Q: What does r²SCAN give for VAu (space group Pm-3m) (remark: doubtful)?
A: The N(E) within ~0.2 eV of E_F is 0.873 states/eV per atom.

Task: estimate the HSE result for tetragonal SrY2H8 (space group P4/mmm, no. 123).
Answer: calculated band gap E_g 0.36 eV

Task: estimate the HSE06+D3 result for monoclinic C13H10N4Te5 (space group C2, no. 5) (-0.75% biaxial strain parallel to (010)).
Answer: calculated band gap E_g 1.96 eV

Task: estimate the HSE result for hexagonal RbIrS2 (space group P6_3/mmc, no. 194).
Answer: elastic Debye temperature θ_D 304.4 K

Q: What does GGA-PBEsol give for orthorhombic Mn5Al (space group Cmmm, no. 65)?
A: The average volume per atom is 11.1 Å³ per atom.

Q: What does GGA-PBEsol give for cubic CsSbN2 (space group Fd-3m, no. 227)?
A: The lowest photon energy hν with α ≥ 10 μm⁻¹ is 1.993 eV, the optical reflectance for 589 nm light is 23.98 %, the n(193 nm) is 2.275, the imaginary refractive index (193 nm) is 1.050 and the lowest optical phonon frequency at Γ (imaginary shown as negative) is -239.7 1/cm.

Q: What does DD-r2SCANH give for tetragonal RbCuWO4 (space group I-4, no. 82)?
A: The calculated E_g^dir is 4.650 eV.

Task: estimate the DFT-LDA result for YCrPt6 (space group P4/mmm).
Answer: aggregate compressional wave velocity V_P 4.486 km s⁻¹, polycrystalline transverse sound velocity 2.230 km s⁻¹ and elastic Debye temperature θ_D 300.3 K

Task: estimate the r²SCAN result for orthorhombic Ta2Ni5Pd5 (space group Pmmm, no. 47).
Answer: theoretical density 12.19 g/cm^3, mean nearest-neighbour distance 2.621 Å, a-axis lattice constant 3.717 Å, unit cell dimension b 3.849 Å, unit-cell edge length c 11.31 Å and ⟨d_NN⟩ (Ta site, 12-fold coordination) 2.658 Å

Q: What does r2SCAN+rVV10 give for monoclinic Ti2WSe6 (space group C2/m, no. 12)?
A: The theoretical density is 6.338 g/cm^3, the mean nearest-neighbour distance is 2.538 Å, the a-axis lattice constant is 16.12 Å, the unit cell dimension b is 3.458 Å, the unit-cell edge length c is 7.520 Å and the conventional unit-cell parameter β is 109.6 degrees.

Q: What does r²SCAN give for orthorhombic Ta3Mo5 (space group Imm2, no. 44) (4 GPa)?
A: The a-axis lattice constant is 3.184 Å, the unit cell dimension b is 4.494 Å, the unit-cell edge length c is 18.04 Å, the theoretical density is 13.15 g/cm^3, the mean nearest-neighbour distance is 2.721 Å and the shortest bond length from Ta to its first coordination sphere is 2.707 Å.

Task: estimate the WC result for cubic CaSiO3 perovskite (space group Pm-3m) (-3% uniaxial strain along [001]).
Answer: average volume per atom 9.0 Å³ per atom
When unstrained CaSiO3 (P-1) is measured, the volume is 12.56 Å³/atom (diffraction).